First-principles data

HSE06 run on rhombohedral CaMn2HfO6 (No. 146) finished: calculated least direct gap = 1.89 eV, calculated band gap with spin-orbit coupling = 1.54 eV
HSE06 run on monoclinic TlGeAsO4 (No. 11) finished: calculated least direct gap = 4.15 eV, calculated band gap with spin-orbit coupling = 4.04 eV, calculated least direct gap with spin-orbit coupling = 4.04 eV
HSE06 run on rhombohedral Ba2Pt3O8 (No. 166) finished: calculated least direct gap = 2.11 eV, calculated band gap with spin-orbit coupling = 2.07 eV, calculated least direct gap with spin-orbit coupling = 2.21 eV
HSE06 run on orthorhombic Cs2Cd3SiAs4 (No. 21) finished: calculated least direct gap = 1.05 eV, calculated band gap with spin-orbit coupling = 0.99 eV
GW (G0W0@r2SCAN) run on monoclinic CrCl3 finished: calculated least direct gap = 4.14 eV, calculated band gap with spin-orbit coupling = 4.11 eV, distance between the two spins' valence tops = 1.21 eV, distance between the two spins' conduction bottoms = 0.44 eV, quasiparticle weight at valence top = 0.72, quasiparticle weight at conduction bottom = 0.71; vs lab value: optical gap = 3.1 eV (monoclinic layered, optical transmission)
HSE06 run on triclinic BaYMnS4 (No. 2) finished: calculated least direct gap = 1.28 eV
HSE06 run on Cs2CmNb2O7 (Cmcm) finished: calculated least direct gap = 0.72 eV
HSE06 run on Sc2CrVO6 (R3) finished: calculated least direct gap = 3.18 eV
HSE06 run on triclinic AgMg(SO4)2 (No. 2) finished: calculated least direct gap = 1.51 eV
r2SCAN+U run on monoclinic K2Cr2SnO6 (No. 12) finished: calculated least direct gap = 3.59 eV, calculated band gap with spin-orbit coupling = 3.53 eV
HSE06 run on monoclinic Ca2BiIrO6 (No. 14) finished: calculated least direct gap = 0.70 eV
HSE06 run on CrVCl4 (C2/c) finished: calculated least direct gap = 3.20 eV